HfZrSeS5 (Pm); DFT-LDA; calculated bandgap energy 0.55 eV
WS2 (P63/mmc); HSE06@PBE; calculated bandgap energy 1.34 eV [experiment: band gap 1.35 eV (layer-type)]
SrCaSi (Pnma); DFT-LDA; calculated bandgap energy 0.32 eV
α-Bi2Se3; optB88-vdW (remark: doubtful: the gap is so narrow that the bands may be crossed or inverted); calculated bandgap energy 0.14 eV [experiment: band gap 0.27 eV (tetradymite, 298 K)]
Hg2GeO4 (Fddd); HSE06@PBE; calculated bandgap energy 1.95 eV
marcasite-type RuAs2 (Pnnm); DFT (PBE); calculated bandgap energy 0.48 eV [experiment: band gap 0.69 eV (powder, temperature-dependent resistivity)]
SiTi (Cmmm, no. 65), (010)-oriented surface, 12.5 Å slab; DFT-LDA; calculated bandgap energy 0.00 eV [experiment: bulk SiTi (Pnma): band gap 0 eV (metallic, no gap)]
AlAs3Ga2 (Cmc21, no. 36), (010)-oriented surface, 6.9 Å slab; HSE06@PBE; calculated bandgap energy 2.07 eV
Hg2Na (P6/mmm, no. 191), (10-10)-oriented surface, 13.5 Å slab; revPBE; calculated bandgap energy 0.00 eV [experiment: bulk Hg2Na (hexagonal, P6/mmm): band gap 0 eV (a metal, no gap)]
HgIn2Te4 (C2, no. 5); DFT (PBEsol); calculated bandgap energy 0.51 eV [experiment: HgIn2Te4 (phase not stated): band gap 0.9 eV (indirect)]
body-centered tetragonal In, (100)-oriented surface, 6.7 Å slab; DFT-LDA; calculated bandgap energy 0.00 eV [experiment: bulk In (I4/mmm): band gap 0 eV (a metal, no gap)]
GeO4Zr (Cmmm, no. 65), (100)-oriented surface, 13.2 Å slab; DFT (PBE); calculated bandgap energy 1.06 eV
Hg2SSe2Zn (Cm, no. 8); DFT (PBE); calculated bandgap energy 0.00 eV
Ca4OPSb (I4mm, no. 107); DFT (PBEsol); calculated bandgap energy 1.07 eV
high-temperature clinoenstatite (MgO3Si); mBJ; calculated bandgap energy 6.97 eV [experiment: MgO3Si (enstatite, Pbca): band gap 8.8 eV (300 K, normal-incidence specular reflectance)]
vulcanite (CuTe), sheet, 1L nanosheet; vdW-DF-cx; calculated bandgap energy 0.00 eV
BiCoTi (F-43m, no. 216), (110)-oriented surface, 4.2 Å slab; LAK; calculated bandgap energy 0.32 eV
BiISe (Pnma, no. 62); DFT-LDA; calculated bandgap energy 1.44 eV [experiment: band gap 1.32 eV (SbSI type)]
CaCuP (P63/mmc), (11-20) surface, 4.0 Å film; DFT (PBE); calculated bandgap energy 0.93 eV [experiment: CaCuP (hexagonal, planar Cu-P sheets, P63/mmc): band gap 0.9 eV (film, optical transmission and reflection)]
B1 OSr, (110)-oriented surface, 9.0 Å slab; HSE06@PBE; calculated bandgap energy 3.01 eV [experiment: bulk OSr (Fm-3m): band gap 5.8 eV]
AlAs4GaIn8P6 (P1, no. 1); HSE06@PBE; calculated bandgap energy 0.88 eV
InGa2AlP4 (Cm), (010) surface, 4.0 Å film; PBE+D3(BJ); calculated bandgap energy 2.03 eV
BiNa2O6Sb (R3, no. 146); AM05; calculated bandgap energy 1.74 eV
Nb2O5 (P21/m), sheet, 2 layers; PBE+D3(BJ); calculated bandgap energy 2.85 eV [experiment: Nb2O5 (phase not stated): band gap 3.4 eV (n-type)]